Computed values

crystal  symmetry  case  theory  remark  result  experiment
Au$_{3}$Ag$_{2}$In  P$\bar{6}$m2  -  PBEsol  -  average DOS within approximately ±0.2 eV of the Fermi level 0.272 states/eV per atom; intraband plasma frequency ω$_{p}$ (isotropic average) 7.313 eV; bare in-plane plasma frequency ω$_{p}$,ab 7.460 eV; Drude plasma energy ħω_p along the c axis 7.010 eV; directionally averaged resistivity–mean free path product 10.62 10⁻¹⁶ Ω m²; in-plane ρλ product 9.766 10⁻¹⁶ Ω m²  -
Cs$_{2}$K$_{2}$OI$_{2}$  I4/mmm  -  HSE06  -  calculated E$_{gap}$ 2.63 eV  -
Ga$_{2}$BP$_{3}$  P3m1  -  LDA  -  lowest optical phonon frequency at Γ (imaginary shown as negative) 75.47 cm^-1  -
Na$_{2}$PbBr$_{4}$  Cmmm  -  HSE06  -  calculated E$_{g}$ (direct) 4.274 eV  -
AlBN$_{2}$  P$\bar{4}$m2  at 2.5 GPa  HSE06  -  calculated E$_{gap}$ 4.46 eV  -
monoclinic hafnium oxide  -  -1% biaxial strain in the (010) plane  HSE06  -  calculated E$_{gap}$ 5.70 eV  unstrained HfO2 (monoclinic, P21/c): band gap 6.0 eV (approximate)
CdSn$_{3}$O$_{4}$  Amm2  +1% biaxial strain in the (001) plane  HSE06+D3(BJ)  -  volume 16.5 Å3/atom  -
CsGeSbI$_{6}$  P312  at 4 GPa  optB88-vdW  without LO-TO splitting  ω$_{max}$(Γ) 178 cm^-1  -
Co$_{2}$Pt$_{2}$CuAl  P4mm  -  LDA  -  average DOS within approximately ±0.2 eV of the Fermi level 0.868 states/eV per atom; spin polarisation near the Fermi level -40.36 %; largest on-site spin moment 1.870 μB  -
zinc-blende ZnSe  -  at 1 GPa  Stillinger-Weber (force field)  -  volume 22.4 Å3/atom  ZnSe (F-43m) at ambient pressure: volume 22.55 Å³/atom (diffraction)
MgPtIn  F$\bar{4}$3m  -  PET-OMat-S (machine-learned potential)  -  E$_{form}$ -0.60 eV atom⁻¹  -
1T-tin diselenide  -  +2.25% shear strain between [11-20] and [0001]  rVV10  doubtful: it relaxed to a cell whose proportions differ from the given one's by over 8%  energy relative to the unstrained structure 0.375 meV per atom; shear stress τ 0.199 GPa  -
Sc$_{3}$RuAl$_{3}$Sn$_{2}$  P$\bar{6}$2m  -  r2SCAN  -  E$_{form}$ -0.70 eV atom⁻¹  -
BaCaAuSb  F$\bar{4}$3m  -  PET-OMAD-S (machine-learned potential)  -  aggregate compressional wave velocity V$_{P}$ 2.857 km s⁻¹; S-wave velocity of the polycrystalline material 1.299 km s⁻¹; Debye temperature derived from elastic moduli 141.1 K  -
Ca2HgI4  R-3m  -  vdW-DF2  without LO-TO splitting  ω$_{max}$(Γ) 210 cm^-1  -
RbAgSe  P4/nmm  -  PET-MAD-S 1.6 (machine-learned potential)  -  Γ-point frequency of the computational cell's topmost phonon branch 137.5 cm^-1  -
RbLiTeI$_{6}$  P312  -  PET-MAD-S 1.6 (machine-learned potential)  without LO-TO splitting  ω$_{max}$(Γ) 218 cm^-1  -
Cs2AuBr  P4/mmm  -  DD-RSH-CAM  -  calculated E$_{g}$ (direct) 3.893 eV  -
Heusler Co$_{2}$MnGa  -  -  WC  -  average DOS within approximately ±0.2 eV of the Fermi level 0.579 states/eV per atom; average v$_{F}$ 1.894 10⁵ m/s; spin polarisation near the Fermi level 73.43 %; largest on-site spin moment 2.636 μB  ordered moment 3 μB (L21, for Mn)
stannite Cu$_{2}$CdGeTe$_{4}$  -  +1.6% uniaxial strain along [001], other dimensions held  AM05  -  energy relative to the unstrained structure 1.367 meV per atom; longitudinal stress in uniaxial tension (+) or compression (−) 1.054 GPa  -
Mg$_{2}$CdZn$_{3}$Te$_{6}$  P3m1  -  r2SCAN+D4  -  lowest optical phonon frequency at Γ (imaginary shown as negative) 21.53 cm^-1; ⟨ε$_{∞}$⟩ 6.710; direction-averaged n(0) 2.591  -
Tl$_{3}$SbS$_{3}$  R3m  -  r2SCAN  -  lowest optical phonon frequency at Γ (imaginary shown as negative) 30.56 cm^-1; average lattice thermal conductivity at room temperature 0.327 W m⁻¹ K⁻¹; κ$_{lat}$ ⊥ c at room temperature 0.341 W m⁻¹ K⁻¹; κ$_{ph}$ ∥ c at room temperature 0.299 W m⁻¹ K⁻¹; Tr(κ$_{L}$)/3 at room temperature with zero isotopic mass variance 0.327 W m⁻¹ K⁻¹  thermal conductivity 0.42 W/(m K) (300 K)
Cs$_{2}$ZrBr$_{5}$Cl  Cm  -  r2SCAN  -  D$_{calc}$ 4.088 g/cm³; average nearest-neighbor distance 2.859 Å; a-axis length 13.21 Å; lattice parameter b 7.666 Å; c-axis length 6.356 Å; ∠(a, c) of the conventional cell 90.00 deg  -
ordered Mg$_{0.5}$Zn$_{0.5}$Y  Fm$\bar{3}$m  -  r2SCAN  -  average DOS within approximately ±0.2 eV of the Fermi level 0.978 states/eV per atom; average v$_{F}$ 2.949 10⁵ m/s; intraband plasma frequency ω$_{p}$ (isotropic average) 3.153 eV; directionally averaged resistivity–mean free path product 15.82 10⁻¹⁶ Ω m²  -